{"compound": "TcRb2Br6", "space_group": "Fm-3m", "method": "r2SCAN+rVV10", "bulk modulus B [GPa]": 18}
{"compound": "Li2PtO6H6", "space_group": "P312", "method": "r2SCAN+rVV10", "V/N [A^3/atom]": 7.6}
{"compound": "Rb2Se", "space_group": "P-62m", "method": "r2SCAN+rVV10", "V/N [A^3/atom]": 37.8, "observed": "Rb2Se (Fm-3m): volume 42.97 Å³/atom (diffraction)"}
{"compound": "Tl2Hg3S4", "space_group": "C2/c", "method": "r2SCAN", "V/N [A^3/atom]": 26.9, "observed": "volume 25.07 Å³/atom (293 K, diffraction)"}
{"compound": "Bi3Ba4", "space_group": "I-43d", "method": "r2SCAN+rVV10", "E_form [eV per atom]": -1.17}
{"compound": "FeMn3Lu2", "space_group": "C2/m", "method": "PBE", "D_calc [g/cc]": 10.10, "energy relative to competing phases [meV atom⁻¹]": 15, "atomisation energy per atom [eV per atom]": 4.19, "total density of states (TDOS) at EF [per eV per atom]": 0.94}
{"compound": "TiCaN2", "space_group": "Pmmn", "method": "r2SCAN+rVV10", "E_form [eV per atom]": -1.70}
{"compound": "MoK2Br4", "space_group": "P4/mmm", "method": "r2SCAN+U+rVV10", "total magnetic moment per atom [μB per atom]": 0.00}
{"compound": "TaTlO3", "space_group": "R3m", "method": "r2SCAN+rVV10", "D_calc [g/cc]": 10.85, "energy relative to competing phases [meV atom⁻¹]": 72, "atomisation energy per atom [eV per atom]": 6.29}
{"compound": "AlCsGeO4", "space_group": "C2", "method": "a learned potential, which relaxed it where DFT didn't", "average atomic volume at the MLIP-relaxed geometry [A^3/atom]": 17.72, "ML-potential formation energy at its own relaxed geometry [eV per atom]": -2.525, "ΔE_hull from MLFF-only structural relaxation [meV atom⁻¹]": 112}
{"compound": "Mo2Cu3Cl9", "space_group": "P1", "method": "r2SCAN+rVV10", "maximum local moment m_max [Bohr magnetons]": 1.67, "magnetisation μ0M [T]": 0.00}
{"compound": "NaBF4", "space_group": "P2_1/m", "method": "r2SCAN", "V/N [A^3/atom]": 11.5, "observed": "NaBF4 (Cmcm): volume 12.11 Å³/atom (diffraction)"}
{"compound": "VI2", "space_group": "P2/m", "method": "HSE06", "computed band gap Eg [eV]": 3.16}
{"compound": "γ-Ti3O5", "space_group": "C2/c", "method": "r2SCAN+U", "total magnetic moment per atom [μB per atom]": 0.25}
{"compound": "YNaF4", "space_group": "P1", "method": "PBE", "V/N [A^3/atom]": 12.6}
{"compound": "Mg4KAs2P", "space_group": "R-3m", "method": "r2SCAN+rVV10", "total magnetic moment per atom [μB per atom]": 0.00}
{"compound": "TiGe2O6", "space_group": "Pbcn", "method": "r2SCAN", "V/N [A^3/atom]": 9.5}
{"compound": "GaOCl", "space_group": "Pnnm", "method": "rev-vdW-DF2", "E_form [eV per atom]": -1.59}
{"compound": "VCsI3", "space_group": "P6_3/mmc", "method": "r2SCAN+U+rVV10", "total magnetic moment per atom [μB per atom]": 0.00}
{"compound": "TaScSrBaO6", "space_group": "I-4", "method": "HSE06", "computed band gap Eg [eV]": 4.88}
{"compound": "Na6Si2O7", "space_group": "P-1", "method": "HSE06", "computed min. direct gap [eV]": 5.30}
{"compound": "CuAgCs2F8", "space_group": "Immm", "method": "r2SCAN+rVV10", "total magnetic moment per atom [μB per atom]": 0.00}
{"compound": "MoWBe2O8", "space_group": "P3_221", "method": "r2SCAN+U", "D_calc [g/cc]": 4.11, "energy relative to competing phases [meV atom⁻¹]": 27}
{"compound": "hexagonal Gd2O3", "method": "r2SCAN", "V/N [A^3/atom]": 14.2, "observed": "Gd2O3 (Ia-3): volume 15.70 Å³/atom (diffraction)"}